Computed values

- CuAlSn$_2$O$_6$ [P1]: r2SCAN+rVV10 volume 11.7 Å³ per atom
- Rb7LiGe6Si2 [Pa-3]: HSE06 calculated least direct gap 1.95 eV
- BiSc$_3$O$_6$ [P2$_1$2$_1$2$_1$]: r2SCAN+rVV10 energy of formation -3.23 eV per atom
- CaFeScO4 [Pmc21]: r2SCAN+U net moment 0.00 μB per atom
- AlB2-type CrB$_2$: r2SCAN bulk modulus 227 GPa [expt.: bulk modulus 240.2 GPa (single crystal, 300 K, rectangular parallelepiped resonance)]
- In2Ge [P3m1]: r2SCAN volume 26.2 Å³ per atom
- SrLaFeTiSiN$_3$ [P4/nmm]: r2SCAN bulk modulus 132 GPa
- Ag$_3$PdGaO$_4$ [P2$_1$/m]: r2SCAN energy of formation -0.81 eV per atom
- Bi2RuO7 [Ima2]: r2SCAN+rVV10 energy of formation -0.94 eV per atom
- Lu2BeO4 [I-42d]: HSE06 calculated band gap 5.66 eV
- ZrMoMn [Imma], no spin: r2SCAN density 8.29 g/cm³, cohesive energy 4.81 eV/atom, states at Fermi level 0.855 per eV per atom
- Cr$_2$MnGe [P-42m]: r2SCAN energy of formation 0.04 eV per atom